Computed values

DFT-HSE06 gives ordered Hf0.75Ti0.25Se1.25Te0.75 (P3m1, no. 156) (pressurized to 2 GPa) a DOS near EF (about ±0.4 eV) of 0.191 states/eV per atom.

PBE0 gives CaTe (Pm-3m) a calculated electronic band gap of 1.06 eV. In the lab, CaTe (Fm-3m) shows an optical gap of 4.1 eV.

SCAN gives AgIBr6 (Fm-3m, no. 225) a mean atomic volume of 39.7 Å³ per atom.

DFT-PBEsol predicts that ordered W0.8Mo0.2 (Fmmm, no. 69) ([010] axis strained uniaxially by +0.8%) has a lowest q = 0 optical phonon frequency ν_opt (minus sign if imaginary) of 80.18 cm-1.

DFT-PBEsol predicts that InS (indium monosulfide) (Pnnm, no. 58) ((100) biaxial strain, ε = +0.5%) has a static relative permittivity of 19.3.

DFT-r2SCAN predicts that Mn6ZnGaSn4 (P6/mmm) has a magnetic moment of 1.65 μB/atom.

BEEF-vdW gives Nb3MoRu2 (Cmmm, no. 65) a DOS near EF (about ±0.2 eV) of 0.804 states/eV per atom.

PET-OMat-S (machine-learned potential) predicts that Zr4PdLi (P4/mmm, no. 123) has a mean atomic volume of 20.8 Å³ per atom.

DFT-r2SCAN gives Ba3NbSn2O9 (P-3m1, no. 164) a density of 6.714 g/cm^3, a mean NN distance of 2.219 Å, an a of 5.905 Å, a unit cell dimension c of 7.260 Å and a mean Nb-site bond distance (CN = 6) of 2.004 Å.

N12 gives Ni3V2O8 (Cmce) a ΔHf of -1.52 eV per atom.

vdW-DF-cx predicts that BaVNiP2 (I-4m2, no. 119) ((110) biaxial strain, ε = +0.8%) has a magnetic moment of 0.17 μB/atom.

DFT-HSE06 predicts that K2BaTa2O7 (I4/mmm, no. 139) (pressurized to 16 GPa) (remark: without LO-TO splitting) has a maximum zone-center phonon frequency (no LO-TO splitting) of 901 cm-1.